Simulation summary

Crystal, Symmetry, System, lab value, Theory, Remark, Result
In3Al3PAs5, P3m1, -, -, MACE-MPA-0 (machine-learned potential), without LO-TO splitting, highest Γ-point phonon frequency 406 cm⁻¹
ordered Cd0.25Mg0.75Te0.25S0.25Se0.5, Amm2, -, -, DFT-PBEsol, -, electron effective mass m* 0.17 m_0
InSbSe3, P21/m, -, InSbSe3 (Pnma): band gap = 0.92 eV (optical measurement), HSE06+D3(BJ), -, calculated energy band gap 0.20 eV
MgZnHfO4, Cm, -, -, DFT (r2SCAN), -, density ρ 6.125 g/cm3; average nearest-neighbor distance 1.954 angstrom; a 11.19 angstrom; cell length b 3.272 angstrom; cell length c 5.128 angstrom; β (conventional cell) 106.4 degrees
Ni2TaAl3, Cmmm, -, -, DFT-PBEsol, -, lowest optical phonon frequency at Γ (imaginary shown as negative) 105.9 cm⁻¹
Zr2Al, P-62m, -, Zr2Al (phase not stated): density = 5.654 g/cm³ (X-ray density), DFT (r2SCAN), -, density ρ 5.490 g/cm3; average nearest-neighbor distance 2.992 angstrom; a 5.526 angstrom; cell length c 4.791 angstrom; average distance from the Zr site to its 12 nearest neighbors 3.137 angstrom
WPd2, Immm, under biaxial strain of +2% in the (001) plane, -, hybrid DFT (HSE06), -, lowest optical phonon frequency at Γ (imaginary shown as negative) 106.2 cm⁻¹
ZnCrF6, R-3, -, -, PBEsol+U, -, net spin moment 0.25 μB/atom
ordered Al2S2Te0.5Se0.5, Imm2, -, -, DFT (LDA), -, calculated minimum direct band gap 2.635 eV
Ba2CuAuO4, P4/mmm, -, -, DFT (LDA), -, D(E) averaged from about 0.2 eV below to about 0.2 eV above EF 0.749 states/eV per atom; maximum local spin moment 0.001 μB
ordered In1.5Ga0.5S2Te, Cm, -, -, hybrid DFT (HSE06), -, calculated minimum direct band gap 0.499 eV
Mg2Pd3As, C2/m, -, -, DFT-PBEsol, -, volume 15.3 Å3/atom
LuRu2RhB2, Cmmm, -, -, hybrid DFT (HSE06), doubtful: it includes the strain energy of another functional's geometry, ΔEf -0.73 eV atom⁻¹
Ta2NbSn3Se6, P-62m, -, -, DFT (LDA), -, D(E) averaged from about 0.4 eV below to about 0.4 eV above EF 0.401 states/eV per atom
Zr3RuZn2, P4/mmm, -, -, DFT (LDA), -, D(E) averaged from about 0.2 eV below to about 0.2 eV above EF 0.480 states/eV per atom
TaNbPt10, C2/m, -, -, DFT (LDA), -, D(E) averaged from about 0.4 eV below to about 0.4 eV above EF 0.759 states/eV per atom
GeSi5, Imm2, uniaxially strained by -2.25% along [010], -, hybrid DFT (HSE06), -, calculated minimum direct band gap 1.606 eV
BeCdSi2P4, I-4, -, -, TASK, -, electron effective mass m* 0.35 m_0
SnTi2Se6, R-3, -, -, rev-vdW-DF2, -, D(E) averaged from about 0.4 eV below to about 0.4 eV above EF 0.419 states/eV per atom; highest Γ-point phonon frequency of the simulation cell 274.8 cm⁻¹
Y2HfC3, I4/mmm, -, -, DFT-PBEsol, -, D(E) averaged from about 0.2 eV below to about 0.2 eV above EF 0.619 states/eV per atom; G_Hill 90.83 GPa; VRH Young's modulus 228.5 GPa; C11 283.1 GPa; C12 105.2 GPa; C13 84.33 GPa
Nb4CN2, I-4m2, -, -, HSEsol, -, calculated energy band gap 0.00 eV
platinum silicide (PtSi), Pm-3m, -, -, hybrid DFT (HSE06), -, D(E) averaged from about 0.2 eV below to about 0.2 eV above EF 0.258 states/eV per atom; Fermi velocity averaged over the Fermi surface 11.76 10⁵ m/s
BeCdZn2Te4, R3m, -, -, DFT-PBEsol, -, hole conductivity effective mass (directional harmonic mean) 0.256 m_0; G_Hill 22.28 GPa; VRH Young's modulus 58.05 GPa; C11 80.12 GPa; C12 32.14 GPa
CdPb2HgSTe3, Pm, -, -, rSCAN, -, volume 37.1 Å3/atom
orthorhombic tin monosulfide, Pnma, uniaxially strained by -1.5% along [010], -, DFT (r2SCAN), without LO-TO splitting, highest Γ-point phonon frequency 296 cm⁻¹
LaAu2B2C, I4/mmm, -, -, DFT (r2SCAN), -, density ρ 10.74 g/cm3; average nearest-neighbor distance 1.990 angstrom; a 3.942 angstrom; cell length c 11.27 angstrom; average distance from the Au site to its 4 nearest neighbors 2.397 angstrom
PbCu2O3, Cmmm, -, -, DFT (r2SCAN), -, lowest optical phonon frequency at Γ (imaginary shown as negative) -122.7 cm⁻¹
TiSi3C4, Amm2, under biaxial strain of -1% in the (001) plane, -, DFT (r2SCAN), -, "strain energy per atom 2.600 meV/atom; average in-plane normal stress (+ tensile, − compressive) -3.696 GPa"
InGaAlN3, Cm, -, -, DFT (r2SCAN), -, "G_Hill 94.73 GPa; VRH Young's modulus 241.7 GPa; isotropic Poisson ratio (VRH) 0.276; theoretical Vickers hardness (Hv, empirical model) 14.30 GPa; aggregate compressional wave velocity VP 7.322 km/s"
TiNbCu2, P4/mmm, -, -, PET-OMAD-S (machine-learned potential), -, G_Hill 50.33 GPa; VRH Young's modulus 135.6 GPa; C11 186.3 GPa; C12 122.2 GPa; C13 122.5 GPa; C33 226.9 GPa
Ge3S4Te2, P-3m1, on the lattice of Hf3S4Te2, -, hybrid DFT (HSE06), -, calculated energy band gap 0.00 eV
Sr2Ca2Zn2Bi3As, Cm, -, -, BEEF-vdW, -, volume 31.1 Å3/atom